Calculated properties

formula  space group  system  theory  mean atomic volume [Å^3/atom]  measured
Fe3Pt4Ga  Pmmm  -  DFT-r2SCAN  14.1  -
La3Co4Si4  Immm  -  DFT-r2SCAN  18.3  -
MgCd2O3  Cmc2_1  -  HSEsol  14.2  -
InGeSe3  P-31m  -  r2SCAN+rVV10  25.6  -
Cu2MgSiSe2S2  C2  -  HSE06+D3  19.6  -
ThNbC2  R-3m  -  r2SCAN+rVV10  14.5  -
PdSnAs  P2_1/c  -  r2SCAN+rVV10  20.2  -
Y2Co3  Cmce  spin polarization neglected  r2SCAN+rVV10  16.7  -
La2MoO6  I4_1/acd  -  DFT-r2SCAN  15.0  La2MoO6 (I-42m): volume 14.85 Å³/atom (diffraction)
bct triiron boride  -  -  DFT-r2SCAN  9.9  -
La2SbS5  Pbam  -  DFT-HSE06  22.8  -
Ag2SiO3  Cmc21  -  DFT-r2SCAN  13.4  Ag2SiO3 (P212121): volume 13.35 Å³/atom (diffraction)